According to DFT (LDA), NiSi3P4 (I-42m) (-4.5% biaxial strain in the (001) plane) has a volume of 16 Å³/atom. Measurements on unstrained NiSi3P4 (I-42m) find a volume of 17.22 Å³/atom (diffraction).
According to SevenNet-0+D3(BJ) (machine-learned potential), zinc-blende boron nitride ((001) biaxial strain, ε = -1.5%) has a volume of 6 Å³/atom. When unstrained BN (F-43m) is measured, the volume is 5.91 Å³/atom (diffraction).
According to DFT (PBEsol), NaCl-type scandium monosulfide has a volume of 17 Å³/atom. Experiment gives it a volume of 17.23 Å³/atom (diffraction).
At the MACE-MPA-0 (machine-learned potential) level, tetragonal Al2RhIr (P4/mmm) shows a volume of 14 Å³/atom.
At the EAM (force field) level, PtAu (R-3m) shows a volume of 16 Å³/atom.
At the DFT (PBE) level, KAg3Cl4 (Pm-3m) shows a volume of 24 Å³/atom.
According to PET-OMat-S (machine-learned potential), zinc-blende cadmium selenide (F-43m) (at 2 GPa) has a volume of 29 Å³/atom. In experiments on CdSe (P63mc) at ambient pressure, the volume is 28.05 Å³/atom (diffraction).
At the DFT (PBE) level, cubic Laves phase Ir2Sr shows a volume of 19 Å³/atom.
At the PET-OMAD-S (machine-learned potential) level, alpha-potassium bifluoride (I4/mcm) (at 4 GPa) shows a volume of 12 Å³/atom. In experiments on KHF2 (I4/mcm) at ambient pressure, the volume is 13.68 Å³/atom (diffraction).
At the rigid-ion Morse (force field) level, tetragonal Zn2MgO3 (I-4m2) shows a volume of 12 Å³/atom.
According to r2SCAN+D3(BJ)+SOC, tetragonal Nb2TiCN2 (I4/mmm) has a volume of 10 Å³/atom.
According to PET-OMAD-S (machine-learned potential), γ-copper(I) iodide (F-43m) has a volume of 26 Å³/atom. In the lab, it shows a volume of 27.74 Å³/atom (diffraction).